Computed values

## NaYAsBr (R3m), -2% equibiaxial strain in (0001)
PET-OMAD-S (machine-learned potential) results
volume: 25.7 Å³ per atom

## CsScCl3 (P6_3/mmc)
DFT (PBE) results
lattice constant a: 7.650 Å
lattice constant c: 5.995 Å
density: 3.107 g/cm³
mean distance to the nearest neighbour: 2.834 Å
measured: a = 7.35, c = 6.045 Å (diffraction)

## RuFe (Pm-3m)
DFT (PBE) results
formation energy: 0.18 eV per atom

## tetragonal ZrOS, under biaxial strain of +2% in the (001) plane, other dimensions fixed
hybrid DFT (HSE06) results
calculated band gap: 1.79 eV

## cubic perovskite CaHfO3, pressurized to 12 GPa
DFT (PBE) results
electron effective mass: 0.50 electron masses

## ZnSiO3 (Imm2), +1.2% [100] uniaxial strain
DFT (PBEsol) results
volume: 8.8 Å³ per atom
measured: unstrained ZnSiO3 (C2/c): volume 11.05 Å³/atom (diffraction)

## ZnCl2 (R-3m)
optB88-vdW results
volume: 21.5 Å³ per atom
measured: ZnCl2 (P21/c): volume 25.10 Å³/atom (diffraction)

## Mg3Se2Te (P-3m1)
DFT (PBEsol) results
volume: 22.0 Å³ per atom

## Hf3CoNiSi3 (Amm2), +1.6% equibiaxial strain in (001)
SevenNet-0 (machine-learned potential) results
energy relative to the unstrained cell: 3.573 meV/atom
mean in-plane stress, positive in tension: 2.313 GPa

## Ba2ZrTiO6 (Fm-3m)
DFT (PBEsol) results
remark: without LO-TO splitting
highest zone-center phonon: 779 cm⁻¹

## ZrPtS4 (P2/m)
DFT (LDA) results
calculated smallest direct gap: 0.580 eV

## Hf2TiNiSi8 (Pm), +3% equibiaxial strain in (001)
DFT (PBEsol) results
lattice constant a: 7.168 Å
lattice constant b: 3.671 Å
lattice constant c: 7.373 Å
density: 6.219 g/cm³
mean distance to the nearest neighbour: 2.444 Å
shortest distance from Ni to its first shell of neighbours: 2.251 Å

## W2TaN3 (Immm)
DFT (PBEsol) results
calculated band gap: 0.00 eV

## PtNi6CuAl8 (Pmmm), -1.5% [001] uniaxial strain
DFT (r2SCAN) results
density of states within about 0.4 eV of the Fermi level: 0.332 states/eV per atom

## PdSe (P6_3mc)
SevenNet-l3i5 (machine-learned potential) results
remark: doubtful: it relaxed to a cell whose proportions differ from the given one's by over 8%
formation energy: -0.26 eV per atom

## cubic TiO2 (Fm-3m)
DFT (PBE) results
calculated smallest direct gap: 1.776 eV
measured: TiO2 (anatase, I41/amd): smallest direct gap 3.98 eV (experiment quoted from earlier work)

## NaLiVF6 (P1)
DFT (r2SCAN) results
magnetic moment: 0.11 μB per atom

## Ni3Cu (Cmmm)
DFT (PBE) results
magnetic moment: 0.34 μB per atom

## Cd2Hg2S2TeSe (Pm), +2.4% [001] uniaxial strain
MACE-MPA-0+D3(BJ) (machine-learned potential) results
volume: 29.0 Å³ per atom

## W3VS5Se3 (P3m1)
PBE+D3(BJ) results
density: 7.650 g/cm³
mean distance to the nearest neighbour: 2.424 Å
lattice constant a: 3.199 Å
lattice constant c: 24.49 Å
mean distance from the W site to its 6 nearest neighbours: 2.451 Å

## BaYAg2O5 (P4/mmm)
MACE-MPA-0 (machine-learned potential) results
bulk modulus: 86 GPa

## ZrSe2 (P-3m1)
hybrid DFT (HSE06) results
remark: doubtful: the step to a band edge, which was taken from another method's bands, may not hold here
calculated smallest direct gap: 1.689 eV
measured: smallest direct gap 1.61 eV

## 1T-SnSSe, +2.4% equibiaxial strain in (0001)
PBE+D3(BJ) results
remark: doubtful
static dielectric constant: 20.9

## Al4SbAs3 (P-43m), +1.5% [001] uniaxial strain
GFN1-xTB (tight binding) results
energy relative to the unstrained cell: 0.719 meV/atom
uniaxial stress, positive in tension: 0.697 GPa